DFT results

Q: What does DFT (PBE) give for orthorhombic MgGeN2 [Pna21] (-2.25% biaxial strain in the (001) plane)?
A: The lowest zone-centre optic mode frequency (negative when imaginary) is 152.0 1/cm, the mean high-frequency relative permittivity is 4.943 and the isotropically averaged refractive index n(λ → ∞) is 2.223.

Task: estimate the WC result for trigonal CuBiNF [P3m1, #156].
Answer: lowest zone-centre optic mode frequency (negative when imaginary) 15.39 1/cm

Q: What does DFT-LDA give for trigonal TiS2 [P-3m1, #164] (+2.4% biaxial strain in the (0001) plane, other dimensions held)?
A: The lowest zone-centre optic mode frequency (negative when imaginary) is 164.1 1/cm.

Q: What does PET-OMAD-S (machine-learned potential) give for monoclinic ordered Mg0.5Zn0.5WO4 [P2, #3]?
A: The lowest zone-centre optic mode frequency (negative when imaginary) is 91.16 1/cm.

Q: What does bond-order (force field) give for wurtzite CdSe [P63mc]?
A: The lowest zone-centre optic mode frequency (negative when imaginary) is 53.74 1/cm.

Q: What does revPBE give for tetragonal TlAlAs2 [P4/mmm, #123] (at 3 GPa)?
A: The lowest zone-centre optic mode frequency (negative when imaginary) is 39.68 1/cm.

Q: What does PET-MAD-S 1.6 (machine-learned potential) give for a two-dimensional structure of TaMoSe4 (+3% uniaxial strain in its plane, at right angles to a shortest lattice vector)?
A: The lowest zone-centre optic mode frequency (negative when imaginary) is 91.62 1/cm.

Task: estimate the DFT (PBE) result for tetragonal NiF2 [P42/mnm, #136] (on the lattice of VF2).
Answer: lowest zone-centre optic mode frequency (negative when imaginary) 103.2 1/cm

Q: What does GFN1-xTB (tight binding) give for trigonal PbSi5C6 [P3m1, #156]?
A: The lowest zone-centre optic mode frequency (negative when imaginary) is 70.69 1/cm.

Q: What does PET-OMat-S+D3(BJ) (machine-learned potential) give for CdCl2-type NiCl2?
A: The lowest zone-centre optic mode frequency (negative when imaginary) is 169.3 1/cm.

Q: What does DFT (PBE) give for orthorhombic ordered Mg0.25Zn0.75S [Pmm2, #25]?
A: The lowest zone-centre optic mode frequency (negative when imaginary) is 73.52 1/cm, the mean high-frequency relative permittivity is 5.381 and the isotropically averaged refractive index n(λ → ∞) is 2.320.

Task: estimate the PET-OMat-S (machine-learned potential) result for trigonal ZrMoN2 [P-3m1, #164].
Answer: lowest zone-centre optic mode frequency (negative when imaginary) 144.8 1/cm

Q: What does PBE+D3(BJ) give for trigonal ordered Hg0.5Zn0.5S0.5Se0.5 [P3m1, #156]?
A: The lowest zone-centre optic mode frequency (negative when imaginary) is 28.10 1/cm.

Q: What does DFT (PBE) give for cubic Hg2CuSn [Fm-3m, #225]?
A: The lowest zone-centre optic mode frequency (negative when imaginary) is -53.13 1/cm.

Task: estimate the WC result for a sheet of MoS2 (+1.5% uniaxial strain in its plane, at right angles to a shortest lattice vector).
Answer: lowest zone-centre optic mode frequency (negative when imaginary) 281.1 1/cm

Q: What does PET-MAD-S 1.6 (machine-learned potential) give for Cu2O [Pn-3m] (+2.4% biaxial strain in the (110) plane, other dimensions held)?
A: The lowest zone-centre optic mode frequency (negative when imaginary) is 69.24 1/cm.

Task: estimate the GFN1-xTB (tight binding) result for tetragonal ordered Sn0.0625Ge0.0625Si0.875 [P-42m, #111].
Answer: lowest zone-centre optic mode frequency (negative when imaginary) 68.38 1/cm

Q: What does PET-OMat-S (machine-learned potential) give for Ca3SiSe [P3m1]?
A: The lowest zone-centre optic mode frequency (negative when imaginary) is 71.51 1/cm.

Q: What does LAK give for cubic perovskite SrHfS3?
A: The lowest zone-centre optic mode frequency (negative when imaginary) is -71.29 1/cm.

Task: estimate the PBE+D3(BJ) result for trigonal ordered Zr0.5Ti0.5S2 [P-3m1, #164] (+3.6% shear strain between [0001] and [1-100]).
Answer: lowest zone-centre optic mode frequency (negative when imaginary) 34.05 1/cm

Q: What does PET-OMat-S+D3(BJ) (machine-learned potential) give for wurtzite CdTe (+1.5% uniaxial strain along [1-100], other dimensions held)?
A: The lowest zone-centre optic mode frequency (negative when imaginary) is 25.96 1/cm.

Task: estimate the DFT-LDA result for orthorhombic ordered W0.5Mo0.5Si2 [Cmmm, #65] (-3% biaxial strain in the (100) plane).
Answer: lowest zone-centre optic mode frequency (negative when imaginary) 183.5 1/cm

Task: estimate the DFT (PBE) result for a sheet of CdBrI.
Answer: lowest zone-centre optic mode frequency (negative when imaginary) 54.69 1/cm

Q: What does PET-MAD-S 1.6 (machine-learned potential) give for NiAs-type SnCu [P63/mmc] (+1% uniaxial strain along [0001], other dimensions held)?
A: The lowest zone-centre optic mode frequency (negative when imaginary) is 97.73 1/cm.

Task: estimate the r2SCAN meta-GGA result for orthorhombic KLaSn2O6 [Pmm2, #25].
Answer: lowest zone-centre optic mode frequency (negative when imaginary) 59.21 1/cm

Task: estimate the SevenNet-0 (machine-learned potential) result for CdMnSe2 [I-42d].
Answer: lowest zone-centre optic mode frequency (negative when imaginary) 49.74 1/cm

Q: What does SevenNet-0 (machine-learned potential) give for CdZn5S3Se3 [Cm]?
A: The lowest zone-centre optic mode frequency (negative when imaginary) is 53.88 1/cm.

Task: estimate the DFT-LDA result for trigonal TiAsCl [P3m1, #156] (-1% biaxial strain in the (0001) plane).
Answer: lowest zone-centre optic mode frequency (negative when imaginary) 155.6 1/cm

When LaAlO3 (R-3c) is measured, the refractive index is 2 (at 1240 nm, spectroscopic ellipsometry). When LaAlO3 (phase not stated) is measured, the electronic permittivity is 4.
Q: What does DFT (PBEsol) give for tetragonal LaAlO3 [I4/mcm, #140]?
A: The lowest zone-centre optic mode frequency (negative when imaginary) is -27.00 1/cm, the mean high-frequency relative permittivity is 4.761, the isotropically averaged refractive index n(λ → ∞) is 2.182 and the double refraction (n_e − n_o) is 0.034.

Task: estimate the PET-OMat-S (machine-learned potential) result for wurtzite InSb [P63mc, #186] (+2.4% uniaxial strain along [11-20]).
Answer: lowest zone-centre optic mode frequency (negative when imaginary) 31.49 1/cm

In the lab, unstrained MgO (phase not stated) shows an electronic permittivity of 2.95 (square of refractive index, labelled sodium D line).
Q: What does DFT (PBE) give for h-MgO [P63/mmc, #194] (+2.25% uniaxial strain along [0001], other dimensions held)?
A: The lowest zone-centre optic mode frequency (negative when imaginary) is 275.1 1/cm and the mean high-frequency relative permittivity is 3.004.

Task: estimate the PET-OMAD-S (machine-learned potential) result for trigonal Hg3STe2 [P3m1, #156].
Answer: lowest zone-centre optic mode frequency (negative when imaginary) 13.46 1/cm